As measured, WS2 (P63/mmc) has a highest zone-centre phonon of 438 cm⁻¹ (at 300 K, by infrared reflectance, on a pressed pellet). hexagonal WS₂ (#194) (-2% biaxial strain in the (0001) plane) was studied in PET-OMat-S+D3(BJ) (machine-learned potential) (remark: without LO-TO splitting), where its top optical phonon equals 446 cm⁻¹.
Within PET-OMat-S (machine-learned potential), tetragonal Pb₃S₂Se (#139) (-1% biaxial strain in the (001) plane) (remark: without LO-TO splitting) is found to have a top optical phonon of 169 cm⁻¹.
Within EAM (force field), beta-CoAl (at 20 GPa) (remark: without LO-TO splitting) is found to have a top optical phonon of 349 cm⁻¹.
Within PET-OMat-S (machine-learned potential), CoBi2GeO6 (R3) (remark: without LO-TO splitting) is found to have a top optical phonon of 613 cm⁻¹.
Within DFT-r2SCAN, rock-salt TiC (remark: without LO-TO splitting) is found to have a top optical phonon of 507 cm⁻¹.
An atomically thin sheet of TaSTe was studied in SevenNet-0 (machine-learned potential) (remark: without LO-TO splitting), where its top optical phonon equals 259 cm⁻¹.
Within PET-OMat-S+D3(BJ) (machine-learned potential), monoclinic AlB₂N₂P (#8) (remark: without LO-TO splitting) is found to have a top optical phonon of 1394 cm⁻¹.
Fe2Pt2PdNi (Cm) was studied in EAM (force field) (remark: without LO-TO splitting), where its top optical phonon equals 251 cm⁻¹.
Within DFT-r2SCAN, cubic LiRhAl₂ (#225) (+2% biaxial strain in the (001) plane) (remark: without LO-TO splitting) is found to have a top optical phonon of 459 cm⁻¹.
zinc-blende GeC (F-43m) (-1.5% biaxial strain in the (110) plane) was studied in DFT-PBEsol (remark: without LO-TO splitting), where its top optical phonon equals 687 cm⁻¹.
monoclinic ordered Pb₃Hg₀.₅Zn₀.₅S₄ (#10) was studied in SevenNet-l3i5 (machine-learned potential) (remark: without LO-TO splitting), where its top optical phonon equals 412 cm⁻¹.
Within SevenNet-l3i5 (machine-learned potential), Co3Fe (Pm-3m) (on the lattice of Pt3Fe) (remark: without LO-TO splitting) is found to have a top optical phonon of 100 cm⁻¹.